Computed values

Sc6Zr2N (space group C2/c), (10-1) surface
functional: DFT (r2SCAN)
surface energy σ: 1.34 J/m²

Mg<sub>7</sub>Hg<sub>8</sub>GeSi<sub>16</sub>As<sub>32</sub> (space group I-4)
functional: r2SCANh
formation energy from the elements: -0.21 eV/atom

pure-silica zeolite A (SiO<sub>2</sub>), B-for-Si substitution
functional: the study of a defect (r2SCAN, against HSE06's band edges, with one trapped carrier's self-interaction removed)
defect formation energy at mid-gap under the most favorable growth conditions: 1.19 eV
defect formation energy at mid-gap on the lowest-energy site under the most favorable growth conditions: 1.19 eV

TiGeO<sub>3</sub> (space group R-3), (0001) surface, against: CdTe
functional: band alignment (HSE06, as a correction to r2SCAN)
HSE06 conduction band offset relative to CdTe: 0.53 eV
HSE06 hole injection barrier from CdTe: 0.01 eV
lower of the HSE06 electron and hole injection barriers from CdTe: 0.01 eV

CsSb<sub>2</sub>F<sub>7</sub> (space group C2/c), (11-1) surface
functional: DFT (r2SCAN)
surface energy σ: 0.13 J/m²

BaCa<sub>7</sub>Ge<sub>16</sub>O<sub>40</sub> (space group C2)
functional: hybrid DFT (HSE06)
calculated band-gap energy: 4.49 eV

K<sub>5</sub>BrCl<sub>4</sub> (space group R-3m)
functional: DFT (r2SCAN)
B<sub>0</sub>: 18 GPa

NbTe5 (space group Cmcm)
functional: r2SCAN+rVV10
equilibrium morphology flatness: 1.75
largest {hkl} Wulff area fraction: 45 %
area-averaged γ of the equilibrium crystal shape (ECS): 0.24 J/m²
formation energy ΔE<sub>f</sub> for a 5 nm crystallite: -0.188 eV/atom
sphericity of the Wulff shape: 0.81

Nb<sub>3</sub>Se<sub>2</sub> (space group P-3m1)
functional: rev-vdW-DF2
net magnetic moment μ: 0.00 Bohr magnetons per atom

NaCu<sub>6</sub>In<sub>6</sub> (space group Immm), (010) surface
functional: the study of adsorption in HSE06 (starting from r2SCAN's structures)
H adsorption energy (HSE06): -0.191 eV

Sc<sub>2</sub>Ge<sub>3</sub> (space group Immm)
functional: DFT (r2SCAN)
cell volume per atom: 18.9 Å3/atom

Gd<sub>8</sub>MnAl<sub>7</sub>O<sub>24</sub> (space group P-1)
functional: DFT (r2SCAN)
B<sub>0</sub>: 200 GPa

Ca5Ga2As6 (space group Pbam)
functional: hybrid DFT (HSE06)
calculated minimum direct band gap: 0.70 eV
calculated band gap in the presence of spin-orbit coupling: 0.69 eV
volumetric mass density: 4.20 g/cm3
decomposition energy ΔE<sub>d</sub> (compound minus competing phases): -13 meV per atom
expt.: density = 4.11 g/cm³ (orthorhombic, directly measured)

Ni<sub>4</sub>Au<sub>2</sub>Si<sub>7</sub> (space group C2/m), (113) surface, no spin
functional: DFT (r2SCAN)
surface energy σ: 1.52 J/m²

MoPt3Si4 (space group Pnma), dilute In solute
functional: DFT (r2SCAN)
E<sub>sol</sub>(In): 0.29 eV
solution energy of In at the solubility limit: 0.79 eV
In-induced volume change per dopant atom: 7.5 Å3

CsGaP (space group Immm)
functional: r2SCANh
formation energy from the elements: -0.49 eV/atom

WNiP<sub>8</sub> (space group P-31c)
functional: DFT (r2SCAN)
net magnetic moment μ: 0.00 Bohr magnetons per atom

MgBeSn<sub>2</sub>As<sub>4</sub> (space group I-4), vanadium-for-Sn substitution
functional: r2SCAN+rVV10, against HSE06's band edges
acceptor ionisation energy (E<sub>A</sub> − E<sub>V</sub>): 0.60 eV
trap depth of the deepest defect level, relative to the nearest band edge: 0.60 eV

MgRh<sub>3</sub> (space group Imm2)
functional: DFT (r2SCAN)
net magnetic moment μ: 0.00 Bohr magnetons per atom

Hf<sub>2</sub>Ga<sub>2</sub>Al (space group Fdd2), (131) surface
functional: DFT (r2SCAN)
surface energy σ: 1.93 J/m²

WFe<sub>2</sub>B<sub>4</sub> (space group Immm)
functional: DFT (r2SCAN)
B<sub>0</sub>: 270 GPa

TaNi6Al (space group P63/mmc), (20-21) surface, no spin
functional: DFT (r2SCAN)
surface energy σ: 2.72 J/m²

GaAl<sub>3</sub>N<sub>4</sub> (space group Pm)
functional: DFT (r2SCAN)
B<sub>0</sub>: 207 GPa

Li<sub>2</sub>ZnSnSe<sub>4</sub> (space group Pc), start: r²SCAN
functional: G0W0@r2SCAN
lowest direct r2SCAN+G0W0 bandgap: 3.13 eV
r2SCAN-based G0W0 direct–fundamental gap difference: 0.00 eV
expt.: band gap = 2.0 eV (powder, diffuse reflectance)

Mg<sub>7</sub>Ge<sub>9</sub>O<sub>24</sub> (space group R3), no spin
functional: r2SCAN+U
cell volume per atom: 9.9 Å3/atom

CaPt<sub>5</sub> (space group P6/mmm), (10-10) surface
functional: RPBE
adsorption energy of atomic hydrogen at the GGA-RPBE level: -0.67 eV
RPBE-calculated adsorption energy E<sub>ads</sub> for CH<sub>3</sub>: 0.25 eV
difference in adsorption energy (H minus CH<sub>3</sub>) calculated with the RPBE functional: -0.92 eV

TbBiSe3 (space group R3m)
functional: r2SCAN+rVV10
volumetric mass density: 7.02 g/cm3
decomposition energy ΔE<sub>d</sub> (compound minus competing phases): 44 meV per atom

xenotime ErPO<sub>4</sub>
functional: DFT (r2SCAN)
elastic shear modulus: 73 GPa
Young modulus: 191 GPa

InHf<sub>3</sub>N<sub>2</sub> (space group P6<sub>3</sub>/mmc), (0001) surface
functional: the study of adsorption in HSE06+D4 (starting from r2SCAN's structures)
N* adsorption energy ΔE<sub>ads</sub> (hybrid DFT, HSE06+D4): -3.60 eV

Cd<sub>2</sub>Sn<sub>2</sub>As<sub>3</sub>P (space group C2)
functional: HSE06 with spin-orbit coupling where it matters, averaged at 300 K, over all directions
HSE06 mean hole effective mass m<sub>h</sub>*: 0.35 mₑ

Ca<sub>3</sub>Si<sub>2</sub>P<sub>4</sub> (space group P2<sub>1</sub>/c), (10-1) surface
functional: DFT (r2SCAN)
electron affinity E<sub>ea</sub> calculated with a semilocal XC functional: 3.11 eV
ionisation potential from a semi-local functional: 4.25 eV

Mg<sub>5</sub>Ag<sub>3</sub> (space group Im-3m)
functional: DFT (r2SCAN)
formation energy from the elements: -0.14 eV/atom